| Crystal | Symmetry | System | experiment | Theory | Remark | Result |
|---|---|---|---|---|---|---|
| ZnN2O6 | Pa-3 | - | - | GGA-PBEsol | doubtful | electron effective mass 7.00 m₀ |
| α-TeVO4 | P21/c | - | volume 13.41 Å³/atom (diffraction) | GGA-PBE | - | average volume per atom 13.1 Å^3/atom |
| Sn2SbS2Br3 | Cmc2_1 | - | - | GGA-PBE | - | computed smallest valence-to-conduction band gap at the same k-point 0.901 eV |
| HfWO5 | I4mm | - | - | PET-OMat-S (machine-learned potential) | - | frequency of the lowest Γ-point optical mode (negative values denote imaginary frequencies) -168.4 cm⁻¹ |
| Ge4S2SeTe | Pmm2 | - | - | GGA-PBE | doubtful | electron effective mass 0.15 m₀ |
| CuPt-ordered GaAlAs2 | R3m | +1.5% uniaxial strain along [0001] | - | GFN1-xTB (tight binding) | without LO-TO splitting | highest Γ-point phonon frequency 319 cm⁻¹ |
| Ti2WMoTe8 | P-6m2 | +1.6% uniaxial strain along [1-100], other dimensions held | - | rev-vdW-DF2 | - | average DOS within approximately ±0.4 eV of the Fermi level 0.409 states/eV per atom; strain energy 1.825 meV atom⁻¹; uniaxial normal stress (compression negative) 1.529 GPa |
| SbBAs2 | P-3m1 | - | - | LDA | without LO-TO splitting | highest Γ-point phonon frequency 815 cm⁻¹ |
| ordered Mg0.5Cd0.5Ge0.5Si0.5O3 | R3 | (0001) plane strained biaxially by +1.5% | - | PBEsol+D3 | - | computed smallest valence-to-conduction band gap at the same k-point 3.075 eV |
| Zr6CN5 | C2/m | under biaxial strain of +1.5% in the (010) plane, other dimensions fixed | - | GGA-PBE | - | average DOS within approximately ±0.4 eV of the Fermi level 0.309 states/eV per atom; strain energy 10.01 meV atom⁻¹; half-trace of the in-plane stress tensor (compression negative) 8.509 GPa |
| ordered CdS0.5Te0.5 | P4/mmm | - | - | CHGNet 0.3.0 (machine-learned potential) | without LO-TO splitting | highest Γ-point phonon frequency 98 cm⁻¹ |
| HfSSe | - | sheet | - | LDA | without LO-TO splitting | highest Γ-point phonon frequency 314 cm⁻¹ |
| GeBi2S2Te2 | I-4m2 | - | - | GGA-PBEsol | - | formation energy per atom -0.09 eV per atom |
| GeBi3SbTe7 | P3m1 | (0001) plane strained biaxially by -1.2% | - | r²SCAN+rVV10 | - | average volume per atom 32.8 Å^3/atom |
| ordered KTa0.5Nb0.5O3 | P4mm | under biaxial strain of +2% in the (001) plane, other dimensions fixed | - | revPBE | - | electron effective mass 0.44 m₀ |
| zinc germanium nitride | R-3m | - | ZnGeN2 (Pna21): band gap 3.2 eV (powder, diffuse reflectance at room temperature) | GW (G0W0 from PBE) | - | computed band gap 1.60 eV |